- ordered In$_{0.5}$Ga$_{0.5}$S$_{0.5}$Se$_{0.5}$ [R3m, No. 160], neutral indium-site vacancy (next to 1 Ga and 3 S), 32-atom simulation cell, with respect to the elemental phases: PET-OMat-S+D3(BJ) (machine-learned potential) formation energy 3.1 eV
- MnO$_2$ [Pnnm, No. 58], neutral oxygen self-interstitial, cell size N$_{atoms}$ = 24: PBEsol+DMFT largest local d moment surviving at long times in the paramagnet 2.893 μB, largest equal-time local magnetic moment of any d shell 3.095 μB
- α-NiS, (10-10) surface plane, 5.9 Å thick film: DFT-r2SCAN work function Φ 5.5 eV
- orthorhombic CaTiO$_3$, bismuth replacing calcium, 25% Bi doping: r2SCAN+rVV10 (remark: doubtful) computed largest eigenvalue gap in the neighborhood of the Fermi level 2.659 eV; vs measured: undoped CaTiO3 (orthorhombic perovskite, Pnma): band gap 3.5 eV